DFT results

When SnZrTe3 (R3m) is calculated with GGA-PBE (remark: doubtful: it includes the strain energy of another functional's geometry), the formation enthalpy is -0.42 eV per atom.
When cubic LaMnO3 is calculated with GGA-PBE (remark: doubtful: it includes the strain energy of another functional's geometry), the formation enthalpy is -2.60 eV per atom. In experiments on LaMnO3 (Pnma), the formation enthalpy is -1425 kJ/mol, or -2.954 eV/atom (298.15 K, experimental standard enthalpy).